DFT results

We ran rev-vdW-DF2 on W3VSe8 (P-6m2) and found that its formation energy from the elements is -0.59 eV per atom.
When trigonal HgMnSeTe (P3m1, no. 156) is calculated with SOGGA, the formation energy from the elements is -0.02 eV per atom.
We ran MS-B86bl on orthorhombic Hf$_{4}$CO (Cmmm, no. 65) (remark: doubtful: it includes the strain energy of another functional's geometry) and found that its formation energy from the elements is -1.17 eV per atom.
When monoclinic Cs$_{2}$Cu$_{2}$HfSe$_{4}$ (C2, no. 5) is calculated with SCAN+rVV10 (remark: doubtful: it includes the strain energy of another functional's geometry), the formation energy from the elements is -0.98 eV per atom.
We ran vdW-DF2 on tetragonal BaMn$_{2}$Sn$_{2}$ (I4/mmm, no. 139) (remark: doubtful: it includes the strain energy of another functional's geometry) and found that its formation energy from the elements is -0.10 eV per atom.
We ran DFT-r2SCAN on trigonal Ag$_{3}$RhCo$_{6}$ (P3m1, no. 156) (remark: doubtful: it includes the strain energy of another functional's geometry) and found that its formation energy from the elements is 0.27 eV per atom.
We ran DFT-HSE06 on triclinic ZnAl$_{3}$AsSe$_{4}$ (P1, no. 1) and found that its formation energy from the elements is -0.91 eV per atom.
When Be2Pb5S5Se2 (Cm) is calculated with DFT-r2SCAN, the formation energy from the elements is -0.67 eV per atom.
When monoclinic TaNbMoS$_{6}$ (Cm, no. 8) is calculated with DFT (LDA) (remark: doubtful: it includes the strain energy of another functional's geometry), the formation energy from the elements is -1.10 eV per atom.
When tetragonal Hf$_{3}$Mn$_{2}$Ag (P4/mmm, no. 123) is calculated with DFT-PBEsol, the formation energy from the elements is -0.15 eV per atom.
When monoclinic In$_{3}$GaNSb$_{3}$ (Pm, no. 6) is calculated with DFT-r2SCAN, the formation energy from the elements is -0.05 eV per atom.
When monoclinic MnCrF$_{5}$ (C2/c, no. 15) is calculated with DFT-PBEsol, the formation energy from the elements is -2.46 eV per atom.
We ran MS2 on trigonal Sr$_{5}$PbSe$_{6}$ (P$\bar{3}$1m, no. 162) and found that its formation energy from the elements is -1.84 eV per atom.
When trigonal CuLi$_{2}$IrH$_{6}$ (P$\bar{3}$m1, no. 164) is calculated with DFT-HSE06, the formation energy from the elements is -0.37 eV per atom.
We ran MACE-MPA-0 (machine-learned potential) on orthorhombic WPd$_{2}$Cu (Fmmm, no. 69) and found that its formation energy from the elements is 0.06 eV per atom.
When orthorhombic WMoSe$_{4}$ (Cmm2, no. 35) is calculated with DFT-HSE06 (remark: doubtful: it includes the strain energy of another functional's geometry), the formation energy from the elements is -0.69 eV per atom.
We ran DFT-r2SCAN on rhombohedral HfZr$_{7}$C$_{4}$O (R3m, no. 160) and found that its formation energy from the elements is -1.19 eV per atom.
When trigonal Al$_{2}$TeSe (P3m1, no. 156) is calculated with MS-B86bl (remark: doubtful: it includes the strain energy of another functional's geometry), the formation energy from the elements is -0.54 eV per atom.
We ran DFT-r2SCAN on tetragonal Li$_{8}$Sn (I4/mmm, no. 139) and found that its formation energy from the elements is -0.18 eV per atom.
We ran rev-vdW-DF2 on orthorhombic Sn$_{4}$Zn$_{4}$Te$_{3}$Se$_{5}$ (Cmm2, no. 35) (Cmm2 chemical order, 25% hetero-pairs) and found that its formation energy from the elements is -0.35 eV per atom.
When orthorhombic TiW$_{4}$ (Fmmm, no. 69) is calculated with MACE-MPA-0 (machine-learned potential), the formation energy from the elements is -0.04 eV per atom.
When tetragonal Sb$_{2}$S$_{2}$Te (I4/mmm, no. 139) is calculated with AM05 (remark: doubtful: it includes the strain energy of another functional's geometry), the formation energy from the elements is 0.00 eV per atom.
We ran vdW-DF-cx on orthorhombic Ca$_{3}$NbN$_{3}$ (Cmcm, no. 63) and found that its formation energy from the elements is -1.39 eV per atom.
When orthorhombic SnMgSe$_{2}$ (Pmc2$_{1}$, no. 26) is calculated with PET-OMAD-S (machine-learned potential), the formation energy from the elements is -0.72 eV per atom.
When cubic NaCa$_{4}$Ta$_{3}$O$_{12}$ (Im$\bar{3}$m, no. 229) is calculated with MACE-MPA-0 (machine-learned potential), the formation energy from the elements is -2.90 eV per atom.
We ran DFT-PBEsol on trigonal SnNi$_{3}$Au$_{3}$In$_{3}$ (P3m1, no. 156) and found that its formation energy from the elements is -0.04 eV per atom.
We ran rVV10 on monoclinic Hf$_{5}$PbSe$_{8}$ (C2/m, no. 12) and found that its formation energy from the elements is -0.94 eV per atom.
When rhombohedral In$_{6}$AlN$_{3}$As$_{4}$ (R3m, no. 160) is calculated with DFT-PBEsol, the formation energy from the elements is 0.14 eV per atom.
Experimentally, B2O3 (amorphous) has a formation enthalpy of -297.6 kcal/mol, or -2.581 eV/atom (298 K, glass). When B$_{2}$O$_{3}$-II is calculated with RPA@r2SCAN, the formation energy from the elements is -2.58 eV per atom.
As measured, ZrO2 (P21/c) has a formation enthalpy of -1101 kJ/mol (at 298.15 K). When trigonal ZrO$_{2}$ (P3$_{1}$21, no. 152) is calculated with DFT-PBEsol, the formation energy from the elements is -3.17 eV per atom.
We ran N12 on Zr2PbP (P63/mmc) and found that its formation energy from the elements is -0.96 eV per atom.
We ran DFT (LDA) on Hf3Zr3RuBi2 (P-62m) and found that its formation energy from the elements is -0.40 eV per atom.